Computed values

- Ca4Mn2O7 (Cmce): DFT-r2SCAN volume 12.3 Å³ per atom
- orthorhombic Zr₂SrBaO₆ (Cmmm): DFT-r2SCAN volume 14.5 Å³ per atom
- CuGa15Si16O48 (P31m): DFT-r2SCAN volume 11.4 Å³ per atom
- rhombohedral AlSc₁₅Mg₈O₃₂ (R3̄m): r2SCAN0 volume 11.6 Å³ per atom
- monoclinic ReAu₄SrBa₈O₁₆ (Pm): DFT-r2SCAN volume 18.9 Å³ per atom
- monoclinic Ti₂La₂SiO₉ (C2/m): DFT-r2SCAN volume 12.5 Å³ per atom; vs experiment: volume 12.42 Å³/atom (diffraction)
- tetragonal AlBa₃O₅ (I4/mcm): DFT-r2SCAN volume 16.9 Å³ per atom
- rhombohedral Ag₃AsSe₃ (R3c): DFT-r2SCAN volume 24.0 Å³ per atom; vs experiment: volume 23.06 Å³/atom (diffraction)
- monoclinic MgNa₂SiO₄ (Pc): DFT-r2SCAN volume 12.6 Å³ per atom; vs experiment: volume 12.65 Å³/atom (diffraction)
- orthorhombic barium disilicate: DFT-r2SCAN volume 15.1 Å³ per atom; vs experiment: volume 15.05 Å³/atom (diffraction)
- orthorhombic GaKGeSe₄ (Pnnm): r2SCAN+rVV10 volume 29.0 Å³ per atom
- rhombohedral lanthanum aluminum oxide: DFT-HSE06 volume 10.8 Å³ per atom; vs experiment: volume 10.85 Å³/atom (diffraction)
- hexagonal FeMnAs (P6̄2m): DFT-r2SCAN volume 14.1 Å³ per atom; vs experiment: volume 13.38 Å³/atom (diffraction)
- monoclinic Cu₁₄Tl₅Se₁₀ (C2/m): r2SCAN+rVV10 volume 19.5 Å³ per atom; vs experiment: volume 20.10 Å³/atom (293 K, diffraction)
- trigonal Ag₂CaSe₂ (P3̄m1): r2SCAN+rVV10 volume 22.7 Å³ per atom
- NiAgIn4 (P4/mmm): DFT-r2SCAN volume 21.6 Å³ per atom
- orthorhombic SnGa₂MgN₄ (Pmn2₁): r2SCAN+rVV10 volume 12.5 Å³ per atom
- trigonal MgSrO₂ (P3₁21): DFT-r2SCAN volume 15.3 Å³ per atom
- Ho2Ni2Pb (Cmmm): DFT-r2SCAN volume 20.3 Å³ per atom
- Cd8Si8Sb15O (C2): HSEsol volume 28.1 Å³ per atom
- cubic erbium bismuthide (Fm3̄m): r2SCAN+rVV10 volume 30.1 Å³ per atom; vs experiment: volume 29.59 Å³/atom (diffraction)
- orthorhombic Ti₇InO₁₆ (Immm): r2SCANh volume 10.7 Å³ per atom
- hexagonal lithium chloride (P6₃mc): DFT-HSE06 volume 20.6 Å³ per atom; vs experiment: LiCl (Fm-3m): volume 17.00 Å³/atom (diffraction)
- tetragonal In₂SbP (P4̄m2): r2SCAN+rVV10 volume 29.8 Å³ per atom
- monoclinic GaTe (C2/m): HSE06+D3 volume 28.5 Å³ per atom; vs experiment: volume 29.94 Å³/atom (diffraction)
- trigonal ZnFe₂ (P3̄m1): DFT-r2SCAN volume 12.1 Å³ per atom
- monoclinic VPrO₃ (P2₁/c): r2SCAN+U volume 12.0 Å³ per atom; vs experiment: VPrO3 (Pm-3m): volume 11.77 Å³/atom (diffraction)
- hexagonal Sn₃Zr₁₀Sb₃ (P6̄2m): r2SCAN+rVV10 volume 22.4 Å³ per atom
- orthorhombic Ru₆MnSi₅ (Cmmm): DFT-r2SCAN volume 12.5 Å³ per atom
- Cu15Mg8Ge8TaTe32 (I-4): r2SCAN+rVV10 volume 28.4 Å³ per atom
- hexagonal InV₂C (P6₃/mmc): DFT-PBEsol volume 13.0 Å³ per atom
- cubic Hf₃Sr₂₄GeO₃₂ (Pm3̄m): DFT-r2SCAN volume 17.2 Å³ per atom